First-principles data

According to DFT-LDA, Ge₂Sb₂Se₅ in Cm has a minimum atomic pair distance r_min of 2.559 Å. According to PET-OMAD-S (machine-learned potential), niobium molybdenum boride (NbMoB₄) in Immm has a transverse wave speed cT in a polycrystalline solid of 4.954 km/s and a Debye temperature from elastic constants of 789.9 K. According to DFT (PBEsol), Cr_Mn (next to 4 Fe and 4 Mn) in intermetallic Mn₃Fe₃Co₂ in P4̄m2 (site fraction 1/12) (remark: doubtful) has an electronic density of states near the Fermi level (within about 0.4 eV) of 1.030 states/eV per atom, a spin polarization around the Fermi energy of 21.01 %, a total spin magnetic moment of the cell of 56.62 Bohr magnetons and a largest local spin magnetic moment μ_spin of 2.483 Bohr magnetons. According to r2SCAN meta-GGA, a (010)-oriented surface of lautite (CuAsS) (d_slab = 5.6 Å) has a surface energy σ of 0.50 J m-2. At the PBE+D3(BJ) level, calcium magnesium chloride (Ca₃MgCl₈) in C2/m shows a static relative permittivity of 5.5. According to MACE-MPA-0 (machine-learned potential), lutetium lanthanum yttrium boride (Lu₂LaYB₁₆) in Pm has a bulk elastic modulus of 188 GPa. According to PBE+D3(BJ), Bi_Te in trigonal Te (site fraction 1/27) has an a-axis lattice constant of 4.354 Å, a cell parameter along the c axis of 5.895 Å, a mean dopant–neighbour distance over the 2 closest atoms of 3.009 Å and a change in cell volume per atom of -0.147 %. According to DFT (PBE), ZrTiNbN3 in Imm2 has a theoretical E_gap of 0.00 eV. According to DFT (PBEsol), Co_Cu in intermetallic Cu₃Sn in P6₃/mmc (8.33% Co doping) (remark: doubtful) has a total spin magnetic moment of the cell of 0.730 Bohr magnetons and a largest local spin magnetic moment μ_spin of 0.691 Bohr magnetons. According to DFT (PBE), Sn₂Si₃C₄Ge in Cm has an a-axis lattice constant of 11.11 Å, a unit-cell parameter b of 3.255 Å and a cell parameter along the c axis of 8.912 Å. According to r2SCAN meta-GGA, Ti substituting for Ga (4-fold site) in GaAlO3 in Cm (1 in 6) has a theoretical largest energy gap near the Fermi level of 3.559 eV and a theoretical energy gap between occupied and unoccupied states of 0.495 eV. Experiment gives GaAlO3 (alloy, R-3c) a band gap of 6.45 eV (film, XPS energy-loss onset). According to vdW-DF-C09, intermetallic ZrCuSn₂ in P4/nmm has an electronic density of states near the Fermi level (within about 0.2 eV) of 0.482 states/eV per atom. At the DFT (PBE) level, a neutral Ge vacancy (site 6 of 7) in Sn2Ge7Si in Cm (30-atom cell, from the pure elements) (remark: doubtful) shows an energy of formation of 2.21 eV. According to DFT-LDA, an atomically thin sheet of zirconium tin sulfide (ZrSnS₄) in P2/m (2L) (remark: doubtful) has a workfunction of 6.52 eV. At the DFT (PBEsol) level, a neutral Ge vacancy (next to 4 Ge) in GeSi2 in P3m1 (48-atom cell) shows an average outward breathing displacement of the defect's nearest neighbours of -0.370 Å and a maximum atomic displacement in the host lattice of 0.411 Å. According to DFT-LDA, the H₄NF(101̄0) surface in P6₃mc (d_slab = 11.3 Å) has a CBM depth below vacuum of 1.29 eV. At the MACE-MPA-0 (machine-learned potential) level, a (100)-oriented surface of cobalt hafnium silicide (Co₂HfSi₂) in I4/mmm (d_slab = 5.5 Å) shows a surface energy σ of 2.42 J m-2. At the PET-OMat-S (machine-learned potential) level, an atomically thin sheet of cadmium magnesium zinc chloride (Cd₂MgZnCl₈) shows a formation energy of -1.46 eV/atom. According to r2SCAN meta-GGA, thallium strontium iodide (TlSrI₃) in Cmcm has a theoretical E_gap of 3.80 eV. According to RPBE, the wurtzite CuCl(112̄0) surface (d_slab = 5.6 Å) has an ionisation energy of 5.44 eV. According to MS2, molybdenum ruthenium iridium oxide (MoRu₂IrO₈) in Pm has a theoretical E_gap of 0.00 eV. At the MACE-MPA-0 (machine-learned potential) level, the Ge₃SSeTe(112̄0) surface in P3m1 (d_slab = 4.0 Å) shows a surface energy σ of 0.11 J m-2. At the DFT (PBE) level, a (001)-oriented surface of titanium niobium nitride (Ti₂NbN₃) in I4/mmm (d_slab = 12.9 Å) shows an electronic density of states near the Fermi level (within about 0.2 eV) of 0.484 states/eV per atom. According to DFT (PBEsol), a (112̄0)-oriented surface of copper indium oxide (CuInO₂) in P3m1 (d_slab = 3.4 Å) has a surface energy σ of 0.56 J m-2.